Compound, Space group, Case, Method, Remark, Result, lab value
Ru2VGe, Fm-3m, -, DFT (PBEsol), -, formation energy -0.37 eV per atom, -
B1 iron(II) oxide, -, -, "PET-OMATPES (a learned potential that was trained on r2SCAN), at its own relaxed structure and not DFT's", -, volume 9.7 Å³ per atom, "volume = 10.12 Å³/atom (298 K, diffraction)"
chalcopyrite silver aluminum sulfide, I-42d, -, r2SCAN meta-GGA, -, cohesive energy 4.00 eV per atom, -
EuPd2Si2, I4/mmm, -, revPBE, in its own antiferromagnetic order, net magnetic moment 0.00 μB per atom, -
tetragonal thallium monosulfide, I4/mcm, geometry optimized at the r²SCAN+rVV10 level, HSE06 with spin-orbit coupling, -, calculated least direct gap 1.24 eV, "TlS (TlS II, α-NaFeO2 type, R-3m): optical gap = 1.0 eV (298 K, high-pressure phase retained at ambient pressure, uncertainty 0.1 eV, optical absorption)"
LaTe3 (lanthanum tritelluride), Cmcm, -, r2SCANh, -, formation energy -1.28 eV per atom, -
CaC2-type strontium carbide, -, -, vdW-DF-cx, -, calculated least direct gap 2.36 eV, -
LiN3 (lithium azide), C2/m, -, HSE06+D3, -, bulk modulus 40 GPa, bulk modulus = 19.1 GPa (equation of state)
L12 YbIn3, -, -, PBE+D3, -, formation energy -0.41 eV per atom, -
CrCl3 (chromium(III) chloride), C2/m, -, r2SCAN meta-GGA, -, cohesive energy 3.36 eV per atom, CrCl3 (phase not stated): cohesive energy = 3.19 eV per atom (heats of formation)
scheelite zirconium germanate, -, -, revPBE+D3, -, lattice constant a 4.890 Å; lattice constant c 10.614 Å, "a = 4.87, c = 10.57 Å (scheelite type)"
α-Bi2O3, P21/c, -, r2SCANh, -, formation energy -1.24 eV per atom, "formation enthalpy = -574 kJ/mol, or -1.19 eV/atom (monoclinic, 298 K)"
thenardite-type cadmium orthosilicate, -, -, r2SCAN+rVV10, -, cohesive energy 4.81 eV per atom, -
Ti2GeC MAX phase, -, -, "PBEsol, at 300 K with vibrations, on the crystal relaxed again in that", -, volume 13.1 Å³ per atom, -
V5Si3, I4/mcm, -, vdW-DF2, -, spin moment of V 0.00 μB, -
Pd2Al, Pnma, -, r2SCAN meta-GGA, -, lattice constant a 5.422 Å; lattice constant b 4.068 Å; lattice constant c 7.800 Å, -
spinel-type potassium tetracyanocadmate, -, -, HSE06+D3, -, isotropic shear modulus 2.64 GPa; isotropic Young's modulus 7.54 GPa; isotropic Poisson's ratio 0.427; elastic constant C11 22.2 GPa; elastic constant C12 14.6 GPa; elastic constant C13 14.6 GPa, -
Fe2Ge3, P-4c2, -, PBE0, -, calculated band gap 0.29 eV, -
(NH4)6Sb4(SO4)3F12, P3, -, r2SCAN+rVV10, -, volume 9.9 Å³ per atom, -
black orthorhombic cesium lead iodide, -, -, r2SCAN meta-GGA, -, lattice constant a 9.072 Å; lattice constant b 12.575 Å; lattice constant c 8.562 Å, "a = 10.434, b = 4.79, c = 17.761 Å (293 K, diffraction, on the paper's own axes)"
B1 manganese(II) oxide, -, -, HSEsol, -, calculated least direct gap 3.67 eV, -
gillespite (BaFeSi4O10), -, -, PBE+U, -, net magnetic moment 0.25 μB per atom, -
UAs2, P4/nmm, -, SCAN, -, formation energy -0.63 eV per atom, formation enthalpy = -252 kJ/mol (298 K)
half-Heusler zirconium nickel tin, -, using the r²SCAN-relaxed structure, DD-RSH-CAM with spin-orbit coupling, -, calculated least direct gap 0.62 eV, "smallest direct gap = 1.0 eV (half-Heusler, single crystal, optical reflectivity with Kramers-Kronig analysis)"